Benchmark for BaNd2BeO5 (P21/c)

Volume
- calculated, DFT-r2SCAN: 13.48 Å³/atom
- lab: 13.39 Å³/atom (diffraction)